GFN1-xTB (tight binding) run on wurtzite BP [P6_3mc], +2.25% [1-100]/[11-20] shear strain finished: hole effective mass m_h* harmonically averaged over directions = 0.302 mₑ, energy relative to the unstrained structure = 2.684 meV atom⁻¹, τ_shear = 3.193 GPa
rev-vdW-DF2 run on Sb3 Sc1 Se6 [R-3m], R3m ordering, 0% unlike pairs finished: energy relative to the R3m ordering with 17% unlike pairs = 2.024 meV atom⁻¹
HISS run on Ba1 Bi2 Pd1 [Cmcm] finished: average DOS within approximately ±0.2 eV of the Fermi level = 0.302 states/eV per atom
DFT (r2SCAN) run on Ti4FeNi3 [P4/mmm], on the lattice of Ti4FePd3 finished: average nearest-neighbor distance = 2.679 Å, average nearest-neighbor distance at the 12-coordinate Ni site = 2.789 Å
hybrid DFT (HSE06) run on Mg2Hg2S3Se [Cmm2], on the lattice of Mg2Cd2S3Se finished: calculated band gap E_g = 1.9 eV
r²SCAN-L run on Si2 Ta2 Zr1 [P4/mbm] finished: formation energy from the elements = -0.6 eV/atom
DFT-PBEsol run on In7Zn5 [Pmm2] (remark: without LO-TO splitting) finished: highest-frequency Γ mode without LO–TO splitting = 171 cm^-1
hybrid DFT (HSE06) run on Cd1 Cr2 O8 Sr1 [I-4m2] finished: formation energy from the elements = -1.8 eV/atom
DFT-PBEsol run on Be1 Cl6 Ge1 K1 Na1 [R3] finished: formation energy from the elements = -1.4 eV/atom
rev-vdW-DF2 run on TiPt2Se6 [C2/m] finished: formation energy from the elements = -0.6 eV/atom
LAK run on Ca3 Hf1 O7 Ti1 [I4mm] finished: hole effective mass m_h* harmonically averaged over directions = 1.376 mₑ
DFT (r2SCAN) run on Sb3 Sn1 [R-3m], uniaxially strained by -2% along [11-20] finished: cell length a = 8.606 Å, cell parameter along the c axis = 11.56 Å, crystallographic density D_x = 6.587 g/cm3, average nearest-neighbor distance = 2.889 Å, shortest bond length from Sn to its first coordination sphere = 2.963 Å, distance from tin to the furthest atom in its first coordination sphere = 3.337 Å
RPA@r²SCAN run on Sr2HfH8 [C2/m] finished: formation energy from the elements = -0.2 eV/atom
DFT-PBEsol run on Pd4 Rh5 [I4/mmm] finished: average DOS within approximately ±0.2 eV of the Fermi level = 1.967 states/eV per atom
DFT-PBEsol run on Cu1 Nb1 Pd6 [Amm2], (010) biaxial strain, ε_∥ = +3%, ε_⊥ = 0 finished: average DOS within approximately ±0.4 eV of the Fermi level = 0.793 states/eV per atom, energy relative to the unstrained structure = 34.46 meV atom⁻¹, mean in-plane stress σ_∥ (positive = tensile) = 11.71 GPa
HSE12 run on Cr3Si-type Nb3Si, (111)-plane biaxial strain: +2.4% finished: calculated band gap E_g = 0.0 eV; vs measured: unstrained Nb3Si (Pm-3n): band gap = 0 eV (a metal, no gap)
MACE-MPA-0 (machine-learned potential) run on Au2 Ga3 Zn1 [Pn-3m] finished: speed of sound (longitudinal, polycrystalline) = 3.000 km s⁻¹, shear sound speed (polycrystalline) = 1.072 km s⁻¹, elastic-constant Debye temperature T_D = 134.5 K
hybrid DFT (HSE06) run on Hf4 Mn1 Ta4 Ti7 [P-43m], constrained to the Hf4Ta4MnRu7 lattice finished: average DOS within approximately ±0.4 eV of the Fermi level = 1.075 states/eV per atom
HSE12 run on Li2NiBr5 [Cm], +1.6% biaxial strain in the (010) plane finished: calculated band gap E_g = 1.1 eV
GLLB-SC run on Cd3 Mg3 S4 Se2 [P3m1], (0001)-plane biaxial strain: +1.5% finished: electron effective mass = 0.23 mₑ
DFT-PBEsol run on O3 Pb1 Sn1 [R-3] finished: volume per atom = 16 Å3/atom; vs measured: O3 Pb1 Sn1 (Fd-3m): volume = 15.39 Å³/atom (diffraction)
hybrid DFT (HSE06) run on Nb3B4 [Immm], +2% biaxial strain in the (100) plane, other dimensions held finished: calculated band gap E_g = 0.0 eV; vs measured: unstrained Nb3B4 (Immm): band gap = 0 eV (metallic, no gap)
r²SCAN+D3(BJ) run on β-InSe, under 2 GPa finished: volume per atom = 28 Å3/atom
DFT-PBEsol run on Ag3 Mn3 Se8 V1 [R-3m] finished: volume per atom = 20 Å3/atom